Simulation summary

hybrid DFT (HSE06) predicts that B5N3As2 (space group Amm2) has an average volume per atom of 10.9 Å3/atom.
HSE03 gives Cu2IrAg (space group P4/mmm) (remark: doubtful) an average band velocity magnitude at EF of 5.681 10⁵ m/s.
vdW-DF-cx predicts that Rb2La2SSe3 (space group P3m1) has an average volume per atom of 32.4 Å3/atom.
DFT (PBEsol) gives K2Li2SSe (space group P4mm) a lattice constant a of 4.358 Å, a c-axis length of 7.050 Å, a density ρ of 2.519 g cm⁻³ and an average nearest-neighbour interatomic distance of 2.770 Å.
PET-OMat-S (machine-learned potential) predicts that rutile germanium dioxide (+1% uniaxial strain along [001]) has an average volume per atom of 9.8 Å3/atom. Experiment gives unstrained GeO2 (P42/mnm) a volume of 9.26 Å³/atom (diffraction).
r²SCAN+D3(BJ) gives Ba2AuAs (space group R3m) a calculated lowest direct band-gap energy E_dir of 0.941 eV.
hybrid DFT (HSE06) gives NiAs-type RhBi (space group P63/mmc) a calculated band-gap energy of 0.00 eV. Experimentally, it has a band gap of 0 eV (B8_1, a metal, no gap).
BEEF-vdW gives Co2Mn3O8 (space group P6_3mc) (remark: not the ground state) a largest on-site spin moment of 2.611 μ_B.
DFT (r2SCAN) gives Rh3PtB4 (space group C222) (remark: doubtful: the cell and its end members may not have kept one structure) a ΔE_mix vs. I4/mmm PtB and I4/mmm RhB of 27.51 meV/atom.
hybrid DFT (HSE06) predicts that NaGaO2 (space group R-3m) has an average volume per atom of 12.3 Å3/atom. As measured, NaGaO2 (Pna21) has a volume of 13.12 Å³/atom (diffraction).
r²SCAN+SOC predicts that BaMgCu (space group P4/nmm) has a calculated band-gap energy of 0.00 eV.
DFT-LDA predicts that Ta8Co3C (space group P422) has a calculated band-gap energy of 0.00 eV.
DFT (r2SCAN) gives SrSc2HfO6 (space group P-3m1) an effective mass of electrons of 1.07 mₑ.
PET-OMat-S (machine-learned potential) gives In2Te3 (indium(III) telluride) (space group I4_1md) a ΔEf of -0.32 eV/atom. In experiments on In2Te3 (F-43m), the formation enthalpy is -191.7 kJ/mol.
DFT (r2SCAN) predicts that Ta2WTiC2 (space group Pm) has an average volume per atom of 13.2 Å3/atom.
DFT (r2SCAN) gives YScGa2N4 (space group P4mm) (on the lattice of YScIn2N4) a calculated band-gap energy of 0.53 eV.
rVV10 gives MoSe2 (molybdenum diselenide) (space group R-3m) a lowest zone-center optical phonon frequency (negative if imaginary) of 145.1 cm⁻¹.
r²SCANh predicts that rhombohedral KNbO3 (space group R3m) (+4.5% shear strain between [11-20] and [1-100]) has a calculated lowest direct band-gap energy E_dir of 4.223 eV, an E_strained − E_unstrained of 6.147 meV/atom and a τ_shear of 3.494 GPa.
MACE-MPA-0 (machine-learned potential) predicts that ScHf2N2 (space group Immm) has an average volume per atom of 13.9 Å3/atom.
hybrid DFT (HSE06) gives LaAgMg3In2 (space group P-4m2) a longitudinal sound velocity vl (polycrystalline) of 4.242 km/s, a polycrystalline shear wave velocity of 2.535 km/s and a Debye temperature from elastic constants of 284.9 K.
PET-OMat-S (machine-learned potential) predicts that NaIn2Cl3 (space group C2/m) has an average volume per atom of 30.0 Å3/atom.
MS2 gives KSrCO3F (space group P-6m2) (remark: doubtful) a directional harmonic mean hole mass ⟨1/mh*⟩⁻¹ of 1.995 mₑ.
OFR2 gives TaRhPtCu (space group F-43m) a density of states within about 0.2 eV of the Fermi energy of 0.737 states/eV per atom and an average band velocity magnitude at EF of 3.692 10⁵ m/s.
DFT (PBEsol) gives V2Mn (space group I4/mmm) (-1% biaxial strain in the (110) plane) a density of states within about 0.2 eV of the Fermi energy of 0.477 states/eV per atom, an average band velocity magnitude at EF of 5.358 10⁵ m/s, an E_strained − E_unstrained of 2.755 meV/atom and an average of the two in-plane principal stresses (tension taken as positive) of -3.848 GPa.
r²SCAN+D3(BJ) gives BiAsTe2S (space group P2/m) (on the lattice of BiSbTe2S) (remark: without LO-TO splitting) a top zone-centre optical mode of 235 cm⁻¹.
rev-vdW-DF2 gives ScTi2PdN (space group I4/mcm) a density of states within about 0.2 eV of the Fermi energy of 0.574 states/eV per atom.
PET-MAD-S 1.6 (machine-learned potential) predicts that In4SbP3 (space group Cm) has a longitudinal sound velocity vl (polycrystalline) of 4.340 km/s, a polycrystalline shear wave velocity of 2.340 km/s and a Debye temperature from elastic constants of 256.6 K.
DFT (PBEsol) gives Y2VPO8 (space group I-4m2) a compression modulus of 140 GPa.
DFT-LDA predicts that Nb2SeS3 (space group P-3m1) (remark: doubtful: it includes the strain energy of another functional's geometry) has a ΔEf of -1.12 eV/atom.
DFT-LDA predicts that TiIn3N4 (space group Pm) has a density of states within about 0.2 eV of the Fermi energy of 0.466 states/eV per atom.
PET-OMat-S+D3(BJ) (machine-learned potential) gives ZrS3 (zirconium trisulfide) (space group P2_1/m) (+1% uniaxial strain along [100]) (remark: without LO-TO splitting) a top zone-centre optical mode of 516 cm⁻¹. As measured, unstrained ZrS3 (P21/m) has a highest zone-centre phonon of 530 cm⁻¹ (Raman).
r²SCAN+SOC predicts that HfPt2Au (space group I4/mmm) has a density of states within about 0.4 eV of the Fermi energy of 0.287 states/eV per atom.